DFT results

Q: What does vdW-DF-cx give for Mn2FeNi3 (Pmmm, No. 47) (uniaxially strained by -3% along [100])?
A: The theoretical energy gap is 0.0 eV.

Q: What does PBE give for LiCuCl2 (R-3m, No. 166) (12 GPa)?
A: The hole conductivity effective mass (directional harmonic mean) is 1.325 m₀.

Task: estimate the PET-OMat-S+D3(BJ) (machine-learned potential) result for ordered In0.25Ga0.625Al0.125N (Cm, No. 8) (+1.5% biaxial strain parallel to (100)).
Answer: strain-induced change in total energy 5.899 meV atom⁻¹ and mean biaxial stress (tension positive) 4.984 GPa

Q: What does PBEsol give for Sr3O2S (P-3m1, No. 164)?
A: The hole conductivity effective mass (directional harmonic mean) is 0.728 m₀.

Task: estimate the PBEsol result for PtPd3Ge2Si2 (Pm, No. 6) (6 GPa).
Answer: volume 15 Å^3/atom

Q: What does CHGNet 0.3.0 (machine-learned potential) give for TiNbO4 (Cmmm, No. 65)?
A: The volume is 12 Å^3/atom.

Q: What does LDA give for ZrAl (P4/mmm, No. 123) (uniaxially strained by +1.6% along [001])?
A: The theoretical energy gap is 0.0 eV.
In experiments on unstrained ZrAl (Cmcm), the band gap is 0 eV (metallic, no gap).

Task: estimate the PBEsol result for Fe7CoNi6 (P4/mmm) (-2.4% uniaxial strain along [001]).
Answer: volume 11 Å^3/atom

Q: What does HSEsol give for Bi2ScAlO6 (P4/mmm, No. 123)?
A: The theoretical lowest direct band-gap energy E_dir is 2.128 eV.

Q: What does HSE06 give for InAl3O6 (R3)?
A: The theoretical energy gap is 5.5 eV.

Q: What does HSE06 give for InBNP (P3m1, No. 156) (-1.6% biaxial strain parallel to (0001))?
A: The theoretical lowest direct band-gap energy E_dir is 0.647 eV.

Q: What does PET-OMAD-S (machine-learned potential) give for VSn2 (Fddd, No. 70) (uniaxially strained by -0.8% along [010])?
A: The volume is 20 Å^3/atom.
In experiments on unstrained VSn2 (Fddd), the volume is 20.24 Å³/atom (diffraction).